Within r2SCAN+rVV10, defect chalcopyrite CdGa2Te4 (I-4) is found to have an enthalpy of formation of -0.4 eV per atom. Within r2SCAN, NiAs-type SnIr (P6_3/mmc) is found to have a K_0 of 173 GPa. Within HSEsol, FeBe8Ge3Si4P16 (I-4) is found to have a mass density of 2.97 g/cc and a formation energy ΔE_cp relative to the most competing phases of 60 meV/atom. calcium magnesium oxide (Ca2MgO3) (P-3m1) was studied in r2SCAN, where its V/N equals 12 Å³/atom. Within DD-r2SCANH, SOF2 (P2_1/c) is found to have a calculated electronic band gap of 10.1 eV. Within r2SCAN+rVV10, bismuth cobalt oxide (BiCoO3) (Pnma) is found to have a mass density of 9.72 g/cc, a formation energy ΔE_cp relative to the most competing phases of 80 meV/atom and an atomization energy per atom of 4.50 eV per atom. Within PBEsol, silver zinc tin antimonide (AgZn15Sn16Sb32) (P-4) is found to have a K_0 of 47 GPa. Within r2SCAN, the (10-10) face of niobium sulfide (Nb7S8) (P3m1) is found to have an E_surf of 1.1 J m⁻². A neutral Te vacancy in thallium silver telluride (TlAgTe) (Pnma) (under tellurium-rich conditions) was studied in r2SCAN+rVV10, where its ΔE_f equals 1.9 eV. epsilon-InSe was studied in G0W0 with spin-orbit coupling, where its calculated electronic band gap equals 1.4 eV. As measured, it has a band gap of 1.31 eV (4 K, near-band-edge photoluminescence peak). silver magnesium indium selenide (AgMg2InSe4) (Pmn2_1) was studied in DD-r2SCANH with spin-orbit coupling, where its calculated electronic band gap equals 2.7 eV. Within r2SCAN+D4, the (100) surface of MoSeS (Pnma) is found to have an E_surf of 0.2 J m⁻². Within r2SCAN, indium tin telluride (In2SnTe) (P4/nmm) is found to have an enthalpy of formation of 0.0 eV per atom. Within r2SCAN, zinc platinum oxide (ZnPtO3) (R-3) is found to have a net magnetic moment μ of 0.0 μ_B/atom. Within r2SCAN, WSi15N32 (R-3) is found to have a mass density of 4.85 g/cc, a formation energy ΔE_cp relative to the most competing phases of 466 meV/atom and an atomization energy per atom of 5.33 eV per atom. The (101) face of lanthanum rhenium palladium antimonide (La16RePd15Sb32) (I-42m) was studied in r2SCAN+rVV10, where its E_surf equals 1.0 J m⁻². Within HSE06, calcium vanadium oxide (CaV2O6) (C2/m) is found to have a HSE06 conduction-band complexity factor of 2.3, a HSE06 electron effective mass along the lightest direction of 3.47 m_0, a maximum eigenvalue of the electron effective mass tensor at the HSE06 level of 14.87 m_0, a HSE06 minimum direct CB1–CB2 splitting near the CBM of 0.01 eV, an assured electron complexity factor (HSE06) of 2.2 and an assured electron DOS mass m_de calculated with the HSE06 hybrid functional of 7.79 m_0. The (01-15) face of neodymium gallium selenide (Nd2Ga2Se) (R-3m) was studied in r2SCAN (remark: on (01−15), next to Ga and Nd), where its dissociation barrier of adsorbed H2 (r2SCAN) equals 0.68 eV, its E_a(H2(g) dissociative adsorption, r2SCAN) equals 0.511 eV, its dissociative chemisorption energy of H2 with fragments on neighbouring sites at the r²SCAN level equals -0.60 eV and its r2SCAN TS energy for H2 dissociation relative to the gas-phase molecule and clean surface equals 0.51 eV. The (20-1) surface of Ca3NiSn3 (C2/m) was studied in r2SCAN, where its adsorption energy of intact H2 (r²SCAN) equals -0.08 eV. Mg3V2O8 (Cmce) was studied in HSE06, where its calculated electronic band gap equals 5.1 eV. When Mg3V2O8 (Cmce) is measured, the optical gap is 3.85 eV (fundamental absorption boundary, optical absorption). Within TDDFT on the F centre (PBE0, in an embedded cluster), rock-salt SrO (Fm-3m) is found to have a TDDFT ⟨E_abs⟩ of the F center of 3.21 eV, a position of the lowest-energy component of the F-center band from time-dependent DFT of 3.21 eV and a F-band splitting from TDDFT of 0.00 eV. strontium protactinium molybdenum fluoride (Sr7Pa4MoF44) (P1) was studied in r2SCAN, where its calculated electronic band gap equals 1.6 eV. rubidium strontium zinc oxide (Rb2SrZn2O4) (C2/m) was studied in r2SCAN, where its modulus of elasticity in shear equals 24 GPa and its tensile modulus equals 63 GPa. intermetallic Rb6Na4Tl13 (Im-3) was studied in r2SCAN+rVV10, where its enthalpy of formation equals -0.2 eV per atom. The (100) face of silver cadmium indium bromide (AgCd8In15Br32) (Cm) was studied in r2SCAN, where its E_surf equals 0.1 J m⁻². titanium tantalum carbide (Ti5TaC3) (C2/m) was studied in r2SCAN, where its modulus of elasticity in shear equals 65 GPa and its tensile modulus equals 172 GPa. A neutral O vacancy in strontium titanium ruthenium oxide (Sr2TiRuO6) (C2/m) was studied in r2SCAN, where its net magnetic moment of the vacancy supercell relative to the pristine supercell equals 0.00 μB. intermetallic Sc4RhIn3 (P4/mmm) was studied in r2SCAN (remark: the magnetic order is undecided), where its net magnetic moment μ equals 0.0 μ_B/atom. Within r2SCANh, Mg16OSe8S7 (I-42m) is found to have a calculated electronic band gap of 3.5 eV. Within r2SCAN+rVV10, Ca2OTe (P4/nmm) is found to have an enthalpy of formation of -2.6 eV per atom. Tl3BiTe (P21/m) was studied in r2SCAN, where its V/N equals 36 Å³/atom. The (112) face of intermetallic Ce2PdGa7 (P4mm) was studied in r2SCAN, where its adsorption energy of intact H2S (r²SCAN) equals -0.64 eV.